DFT results

Mg2ZnAs2 (Ibam), -1.5% uniaxial strain along [001]
functional: HSE06
computed smallest direct gap: 0.582 eV

ScNbN2 (#156)
functional: TASK
computed band gap: 0.00 eV

C4H9PO4S (#7)
functional: r2SCAN+D3(BJ)
volume: 10.6 Å³/atom

CaTlInPbI6 (#146)
functional: HSE06
computed smallest direct gap: 3.317 eV
hole mass (harmonic mean over directions): 4.097 m_e

MnMo5 (Cmmm)
functional: PET-OMat-S (machine-learned potential)
remark: not the ground state
volume: 15.0 Å³/atom

YPd2In3 (P6/mmm)
functional: PBEsol
volume: 20.7 Å³/atom

Al7AsSb6 (#119)
functional: HISS+SOC
computed band gap: 1.59 eV

CsCuO (#139)
functional: PET-OMAD-S (machine-learned potential)
bulk modulus: 27 GPa

V6CuTeSe (#174)
functional: SevenNet-l3i5 (machine-learned potential)
remark: doubtful: it relaxed to a cell whose proportions differ from the given one's by over 8%
energy of formation: -0.06 eV/atom

Sc3VFe4 (R-3m)
functional: PBEsol
net moment: 0.10 μB/atom

Cs2PdHg2Cl8 (#12)
functional: SCAN
mean electron mass: 2.34 m_e

Sr3SiO (Pnma), +2.25% shear strain between [100] and [010]
functional: PBEsol
energy relative to the unstrained cell: 1.479 meV/atom
shear stress: 0.839 GPa

enargite-type copper selenophosphate, -1% biaxial strain in the (001) plane
functional: HSE06
computed smallest direct gap: 1.192 eV
experiment: unstrained Cu3PSe4 (Pmn21): band gap 1.35 eV (optical band gap)

Mg5FeS6 (C2/m)
functional: r2SCAN
density: 2.969 g/cm³
mean distance to the nearest neighbour: 2.564 Å
lattice constant a: 6.327 Å
lattice constant b: 10.96 Å
lattice constant c: 6.327 Å
β of the conventional cell: 109.5 °

Hf2Co6B (#225)
functional: r2SCAN-L
net moment: 0.31 μB/atom

PdCo3B2 (#42)
functional: PBEsol
density of states within about 0.2 eV of the Fermi level: 1.166 states/eV per atom
spin polarisation near the Fermi level: -55.81 %
largest spin moment on one atom: 0.914 μB

Fe8Ag (#139), -2.4% biaxial strain in the (001) plane
functional: PBEsol+DMFT
largest lasting moment of a d shell in the paramagnet: 1.857 μB
largest instantaneous moment of a d shell: 2.388 μB

K2MoOCl5 (I4mm), -1% uniaxial strain along [100]
functional: r2SCAN
remark: doubtful
mean electron mass: 1.92 m_e

In4PAs2Sb (#115)
functional: r2SCAN
lattice constant a: 4.367 Å
lattice constant c: 12.30 Å
density: 5.392 g/cm³
mean distance to the nearest neighbour: 2.649 Å

FeNi2Ge (#225)
functional: PBEsol+DMFT
largest lasting moment of a d shell in the paramagnet: 2.454 μB
largest instantaneous moment of a d shell: 2.662 μB

As8S9 (#166)
functional: rev-vdW-DF2
energy of formation: -0.18 eV/atom

Ag5Li3 (#123), -0.5% biaxial strain in the (110) plane
functional: v2-sregTM
density of states within about 0.2 eV of the Fermi level: 0.347 states/eV per atom

Au5Co (#65), no spin
functional: r2SCAN
density of states within about 0.4 eV of the Fermi level: 1.060 states/eV per atom
energy relative to the ferromagnetic start: 1125 meV per Co atom

K2CdSnI6 (#146), -1% biaxial strain in the (0001) plane
functional: HSE06
computed smallest direct gap: 2.360 eV
hole mass (harmonic mean over directions): 0.712 m_e
energy relative to the unstrained cell: 0.737 meV/atom
mean in-plane stress, positive in tension: -0.266 GPa